First-principles data

orthorhombic Li2Co(PO4)F (space group Pnma) | r2SCAN+U | theoretical band gap: 3.62 eV
monoclinic V3WO4(PO4)4 (space group P2) | r2SCAN+U+rVV10 | theoretical band gap: 0.00 eV
monoclinic MgMo6Te6 (space group C2/m) | HSE06 | theoretical band gap: 0.00 eV
orthorhombic LaNbNi2Sn2 (space group Pmn2_1) | HSE06 | theoretical band gap: 0.38 eV
triclinic Sr2ZrVO6 (space group P-1) | HSE06 | theoretical band gap: 2.37 eV
BiCuSCl2 (space group Cmcm) | HSE06 | theoretical band gap: 1.63 eV; vs lab value: band gap 1.44 eV (polycrystal, optical transmission)
Ba2CaMgAl2F14 (space group C2/c) | HSE06 | theoretical band gap: 9.75 eV
tetragonal Ir5CuGa4 (space group P4/mmm) | r2SCAN | theoretical band gap: 0.00 eV
Na3InV2O8 (space group C2/m) | HSE06 | theoretical band gap: 4.89 eV
tetragonal Cs2Pd4U6S17 (space group P4/mnc) | r2SCAN | theoretical band gap: 0.23 eV
monoclinic Cs2RbTl3Cl6 (space group C2/m) | HSE06 | theoretical band gap: 4.42 eV
orthorhombic Na2AgBr3 (space group Immm) | HSE06 | theoretical band gap: 3.53 eV
RbLi2ScCl6 (space group R-3) | HSE06 | theoretical band gap: 5.69 eV
monoclinic BaSnS2 (space group P2_1/c) | HSE06 | theoretical band gap: 2.38 eV; vs lab value: band gap 2.4 eV (monoclinic)
triclinic C18H16BrNO2 (space group P-1) | HSE06 | theoretical band gap: 3.73 eV
ThIrSb (space group F-43m) | r2SCAN+rVV10 | theoretical band gap: 0.55 eV
hexagonal YIr4Ga6 (space group P-6m2) | r2SCAN | theoretical band gap: 0.00 eV
hexagonal Y3Ag3Ge2Si (space group P-62m) | r2SCAN | theoretical band gap: 0.00 eV
cubic CaMn7O12 (space group Im-3) | HSE06 | theoretical band gap: 0.00 eV
tetragonal Sc5Co2Bi (space group I4/mcm) | r2SCAN | theoretical band gap: 0.00 eV
orthorhombic Tl2Ni3S4 (space group Fmmm) | HSE06 | theoretical band gap: 1.35 eV
triclinic C23H24Cl2CoN5O2P (space group P1) | HSE06 | theoretical band gap: 3.86 eV
hexagonal Sc3Cu3Ge2Si (space group P-62m) | r2SCAN | theoretical band gap: 0.00 eV
cubic Rb2AgFeCl6 (space group Fm-3m) | HSE06 | theoretical band gap: 2.05 eV